{"formula": "Au3Sb2", "case": "(0001)-cut slab, ca. 8 Å thick, outermost gold exchanged for copper", "xc": "HISS", "calculated Eg [eV]": 0.00}
{"formula": "Sc5SbSe5", "case": "(100)-cut slab, ca. 12 Å thick, in the ordered crystal's own setting, outermost Sc sites occupied by Bi", "xc": "HSE06", "calculated Eg [eV]": 0.59}
{"formula": "ZnAgLaSr", "sg": "Pm, no. 6", "xc": "HSE06", "calculated Eg [eV]": 0.00}
{"formula": "SnLi2I4", "sg": "C2/m, no. 12", "xc": "r²SCAN", "calculated Eg [eV]": 2.20}
{"formula": "ZnBeMgTe3", "sg": "P3m1, no. 156", "case": "(11-20)-oriented surface, d_slab = 8.5 Å", "xc": "HISS+SOC", "calculated Eg [eV]": 3.10}
{"formula": "Co3Ir4Ru", "sg": "P4/mmm, no. 123", "case": "(110)-oriented surface, d_slab = 3.7 Å", "xc": "vdW-DF-cx", "calculated Eg [eV]": 0.00}
{"formula": "Zn2Ni3Ti", "sg": "P-3m1, no. 164", "case": "(10-10)-oriented surface, d_slab = 10.6 Å", "xc": "HISS", "calculated Eg [eV]": 0.00}
{"formula": "ZnCd3Te4", "sg": "P-43m", "xc": "HSE06", "calculated Eg [eV]": 1.66}
{"formula": "NaAsS2", "sg": "C2/c, no. 15", "xc": "rev-vdW-DF2", "calculated Eg [eV]": 1.33, "observed": "NaAsS2 (P21/c): band gap = 2.23 eV"}
{"formula": "Mg2Zn3Se5", "sg": "I-4m2", "case": "(100) surface, 4.1 Å film", "xc": "HISS", "calculated Eg [eV]": 3.97}
{"formula": "Ni4PtFe2", "sg": "Cm, no. 8", "xc": "HSE06", "calculated Eg [eV]": 0.00}
{"formula": "ScCuO2", "sg": "Cmcm", "xc": "HSE06", "calculated Eg [eV]": 3.69, "observed": "ScCuO2 (phase not stated): optical gap = 3.3 eV"}
{"formula": "FeAsSe", "sg": "P21/c, no. 14", "xc": "HSE06", "calculated Eg [eV]": 1.28, "observed": "band gap = 0.6 eV (arsenopyrite type, ceramic, thermal gap, from data at 600-900 K, resistivity versus temperature)"}
{"formula": "RuRh2Pt6", "sg": "C2/m", "case": "(010) surface, 7.7 Å film", "xc": "HSE06", "calculated Eg [eV]": 0.00}
{"formula": "SrPd2Sb", "sg": "Pnma", "case": "(100) surface, 7.8 Å film", "xc": "HISS+SOC", "calculated Eg [eV]": 0.00}
{"formula": "Y3CBi", "sg": "P63/mmc, no. 194", "case": "(10-10)-oriented surface, d_slab = 17.5 Å", "xc": "r²SCAN", "calculated Eg [eV]": 0.00}
{"formula": "MgHg2STeSe", "sg": "P1", "xc": "HSE06", "calculated Eg [eV]": 0.86}
{"formula": "BaRh2In", "sg": "R-3m", "case": "(11-20) surface, 9.2 Å film", "xc": "GGA-PBEsol", "calculated Eg [eV]": 0.00}
{"formula": "RhZnF6", "sg": "R-3, no. 148", "case": "(10-10)-oriented surface, d_slab = 4.3 Å", "xc": "HSE06", "remark": "doubtful: the gap is so narrow that the bands may be crossed or inverted", "calculated Eg [eV]": 0.10}
{"formula": "HgAg2GeSe2Te2", "sg": "C2, no. 5", "xc": "HSE12s", "calculated Eg [eV]": 0.80}
{"formula": "AuLiC2", "sg": "P-6m2, no. 187", "case": "(11-20)-oriented surface, d_slab = 16.9 Å", "xc": "HISS+SOC", "calculated Eg [eV]": 2.13}
{"formula": "Ca4GeS5", "case": "(100)-cut slab, ca. 9 Å thick, in the ordered crystal's own setting, outermost Ca sites occupied by Cd", "xc": "HSEsol", "calculated Eg [eV]": 1.95}
{"formula": "La2SbSe", "sg": "R-3m, no. 166", "xc": "LDA", "calculated Eg [eV]": 0.00}
{"formula": "AuNb2", "sg": "P4/nmm, no. 129", "case": "(100)-oriented surface, d_slab = 8.4 Å", "xc": "HISS+SOC", "calculated Eg [eV]": 0.00}